compound & space group & case & lab value & method & remark & result \\
\hline
Ni$_2$Th & Fd$\bar{3}$m, cubic & in the ThIr$_2$ lattice & - & SevenNet-0 (machine-learned potential) & - & arithmetic mean of the Voigt and Reuss shear moduli 4.31 GPa; Young's modulus (Voigt–Reuss–Hill average) 12.59 GPa; elastic constant C$_{11}$ 64.07 GPa; elastic constant C$_{12}$ 49.96 GPa; elastic constant C$_{44}$ 3.06 GPa; Poisson's ratio ν$_H$ in the Hill approximation 0.462 \\
rhombohedral CoLa$_2$MnO$_6$ & - & - & CoLa2MnO6 (P21/c): saturation moment per atom 0.568 μB (powder, 5 K, vibrating-sample magnetometry at 5 T) & DFT-PBE & - & total magnetic moment per atom 0.6 μ_B/atom \\
wurtzite cadmium oxide & P6$_3$mc, hexagonal & - & CdO (Fm-3m): volume 12.94 Å³/atom (diffraction) & BLYP+D3(BJ) & - & volume per atom 17 Å³ per atom \\
RuCoRh & P3m1 & - & - & DFT-PBEsol & - & total magnetic moment per atom 0.5 μ_B/atom \\
GaN$_3$ScY & Cm, monoclinic & - & - & PET-OMAD-S (machine-learned potential) & - & lowest zone-center optical phonon frequency (negative if imaginary) 63.33 cm⁻¹ \\
Hf2WMoN4 & C2/m & - & - & DFT-PBEsol & - & near-Fermi-level density of states (DOS, window half-width ≈ 0.2 eV) 0.242 states/eV per atom \\
Co$_3$FeLi$_2$O$_8$ & R3m, rhombohedral & - & - & DFT-PBEsol & - & total magnetic moment per atom 0.2 μ_B/atom \\
FeIr & R$\bar{3}$m, rhombohedral & biaxially strained by +3% in the (0001) plane & - & DFT-r2SCAN & doubtful: the average over energy may be far from the value at the Fermi level itself, and can even change the other way & near-Fermi-level density of states (DOS, window half-width ≈ 0.4 eV) 0.775 states/eV per atom \\
AlHg$_4$Sr$_5$ & P4/mmm, tetragonal & - & - & SevenNet-l3i5 (machine-learned potential) & - & lowest zone-center optical phonon frequency (negative if imaginary) 22.85 cm⁻¹ \\
IrSi$_2$Ti & Pmmm, orthorhombic & - & - & DFT-PBE & doubtful: it includes the strain energy of another functional's geometry & formation enthalpy -0.5 eV atom⁻¹ \\
CNTi$_2$ & Pmm2, orthorhombic & - & - & DFT-PBEsol & - & volume per atom 10 Å³ per atom \\
hafnium ditelluride & - & two-dimensional crystal & - & HSEsol & doubtful: this k-mesh is coarse for a metal & work function 4.8 eV \\